Computed values

- lead(II) chloride (space group P4₂/mnm): DFT-LDA harmonic average of the effective mass of holes over crystal directions 1.310 m_0
- Mg3ZnS4 (space group Pm-3m): r2SCAN meta-GGA theoretical Eg 0.60 eV
- perovskite YVO₃ (space group Pnma): PET-OMat-S (machine-learned potential) atomic volume 11.7 Å^3/atom; vs lab value: volume 11.14 Å³/atom (diffraction)
- Sn₂CdO₃ (space group Cmm2), fixed Sn₂CuO₃ cell: PBE+D3(BJ) near-Fermi-level density of states (DOS, window half-width ≈ 0.4 eV) 0.086 states/eV per atom
- Hg4SeTe3 (space group R3m), +1% uniaxial strain along [0001]: DFT (PBE) atomic volume 35.6 Å^3/atom
- CaFeAlO₄ (space group Ccc2): PBE+U atomic volume 15.1 Å^3/atom
- AgSbPCl (space group Amm2), under 1.5 GPa pressure: PBE+D3(BJ) longest Sb–X distance (X = first-shell neighbor) 3.081 Å, (V − V0)/V0 -2.474 %
- Sb₄S₄BrI₃ (space group Pm), ε_[001] = +0.5%, uniaxial: PBE+D3(BJ) longest S–X distance (X = first-shell neighbor) 2.687 Å, average lateral strain -0.116 %